Calculated properties

| Compound | Space group | Case | Theory | Remark | Result | experiment |
|---|---|---|---|---|---|---|
| In2Cu | Fm-3m | - | PET-OMat-S (machine-learned potential) | - | heat of formation -0.02 eV atom⁻¹ | - |
| Al4PtCuCo2 | P1 | [001] axis strained uniaxially by -0.8% | r2SCAN | - | cell length a 4.680 Å; cell parameter along the b axis 4.692 Å; c 4.652 Å; mass density 7.876 g/cm³; avg. NN distance r_NN 2.407 Å; shortest Pt–neighbor distance in the first coordination shell 2.486 Å | - |
| grattarolaite (Fe3PO7) | - | +2.4% (0001) biaxial strain | LDA | not the ground state | highest spin moment of any atom 4.158 μB | Fe3PO7 (R3m): ordered moment 4.14 μB (for Fe, at 4.5 K, by neutron diffraction, on a powder) |
| Cu3Pt2Co3 | P4mm | - | EAM (force field) | - | G_H 52.00 GPa; polycrystalline Young's modulus (Hill) 141.8 GPa; elastic stiffness coefficient c11 206.2 GPa; elastic stiffness coefficient c12 155.8 GPa; elastic stiffness coefficient c13 157.4 GPa; elastic stiffness coefficient c33 210.5 GPa | - |
| ordered ZnSe0.25S0.25Te0.5 | P2/m | - | PBEsol | - | heat of formation -0.29 eV atom⁻¹ | - |
| Ru6Ge2Si | P-6 | +1% (0001) biaxial strain | PBEsol | - | DOS near E_F (about ±0.2 eV) 0.817 states/eV per atom; E(ε) − E(0) 3.468 meV per atom; average in-plane normal stress (+ tensile, − compressive) 3.927 GPa | - |
| MoV3O6 | R3 | [0001] axis strained uniaxially by +2.4% | PBE | doubtful | cell length a 4.804 Å; c 15.21 Å; mass density 5.651 g/cm³; avg. NN distance r_NN 1.981 Å; shortest Mo–neighbor distance in the first coordination shell 2.064 Å; longest Mo–neighbour distance in the first coordination sphere 2.115 Å | - |
| Cd3B2Ge3C2 | P-6m2 | - | PBE | - | DOS near E_F (about ±0.2 eV) 0.339 states/eV per atom | - |
| ordered Sn1.5Ge1.5N4 | R3 | - | PBEsol | doubtful | direction-averaged hole mass m_h (harmonic mean) 1.657 m0 | - |
| zinc-blende GaAs | F-43m | - | RPBE | - | atomic volume 24.5 Å^3/atom | volume 22.59 Å³/atom (diffraction) |
| Ag3InO2 | Cmce | -1.5% biaxial (100) strain at constant perpendicular cell length | PBEsol | - | calculated bandgap 0.00 eV | - |
| cubic RbPbBr3 | Pm-3m | - | revPBE+D3(BJ) | - | G_H 9.07 GPa; polycrystalline Young's modulus (Hill) 23.73 GPa; elastic stiffness coefficient c11 51.31 GPa; elastic stiffness coefficient c12 5.25 GPa; elastic stiffness coefficient c44 4.29 GPa | - |
| SnSi3C4 | Cm | - | r2SCAN | doubtful: it includes the strain energy of another functional's geometry | heat of formation 0.03 eV atom⁻¹ | - |
| VTaO5 | P2/m | at 10 GPa | vdW-DF-cx | - | calculated bandgap 0.45 eV | - |
| TaBiCa2O6 | I4/m | at 8 GPa | optB88-vdW | - | atomic volume 13.6 Å^3/atom | - |
| ordered Mg0.125Cd0.25Zn0.625Te | P3m1 | - | SevenNet-0 (machine-learned potential) | without LO-TO splitting | highest optical phonon frequency at Γ 262 cm⁻¹ | - |
| LiBr2F | P4/mmm | - | PBEsol | - | atomic volume 21.6 Å^3/atom | - |
| Ag2BaSe2 | I4/mmm | - | PBE | - | atomic volume 25.4 Å^3/atom | - |
| Li2BiNbO6 | R-3 | - | PBEsol | - | heat of formation -1.90 eV atom⁻¹ | - |
| Hf3SnO8 | P-4m2 | - | PBE | - | atomic volume 11.5 Å^3/atom | - |
| cubic perovskite SnPbO3 | - | - | HSE06@PBE | - | calculated bandgap 3.09 eV | SnPbO3 (Fd-3m): band gap 2.8 eV (powder, UV-vis diffuse reflectance) |
| TiLi2 | P63/mmc | - | PBE | - | heat of formation 0.38 eV atom⁻¹ | - |
| InSe | Pnnm | lattice fixed to that of InS | PET-OMAD-S (machine-learned potential) | - | Debye temperature Θ_D from the average sound velocity 192.0 K | unstrained InSe (hexagonal): Debye temperature 190 K |
| Sn2VS3Se3 | P3m1 | - | PBE+D3(BJ) | - | atomic volume 22.0 Å^3/atom | - |